First-principles data

gamma-ZrH [P42/mmc] by PET-MAD-S 1.6 (machine-learned potential) → volume 13.2 Å³ per atom; vs measured: volume 13.01 Å³/atom (diffraction)
Ca₂Pd₂Ge [Fdd2] by PET-OMat-S (machine-learned potential) → volume 22.0 Å³ per atom
MnP-type WP [Pnma] by PBEsol → volume 14.3 Å³ per atom; vs measured: volume 14.39 Å³/atom (diffraction)
Cr₃B₄ [Immm] by PBEsol → volume 7.8 Å³ per atom; vs measured: volume 8.20 Å³/atom (diffraction)
ZrTaC₂ [P4/mmm] by PET-OMAD-S (machine-learned potential) → volume 11.7 Å³ per atom
Al₂AsSb [P4̄m2] by PBEsol → volume 26.0 Å³ per atom
6R-CaGe₂ by SevenNet-0 (machine-learned potential) → volume 24.1 Å³ per atom
AlGaAs₂ [P3m1] by GFN1-xTB (tight binding) → volume 22.8 Å³ per atom
In₆As₃Sb₂P [P31m] by PBE+D3 → volume 30.9 Å³ per atom
SnSiO4 [Pmmm] by PBEsol → volume 10.1 Å³ per atom
WMo2S6 [Cm] by MACE-MPA-0+D3(BJ) (machine-learned potential) → volume 17.6 Å³ per atom
1T-HfSe₂ by PBE+D3(BJ) → volume 24.3 Å³ per atom
InS [P6̄m2] by PBE+D3(BJ) → volume 26.0 Å³ per atom; vs measured: InS (Pnnm): volume 23.29 Å³/atom (diffraction)
Al₄GeO₈ [C2/m] by rigid-ion Morse (force field) → volume 9.6 Å³ per atom
MoO₃ [P4/nmm] by r2SCAN → volume 14.2 Å³ per atom; vs measured: MoO3 (Pnma): volume 12.69 Å³/atom (diffraction)
In₄GaP₂As₃ [Imm2] by PET-OMat-S (machine-learned potential) → volume 27.1 Å³ per atom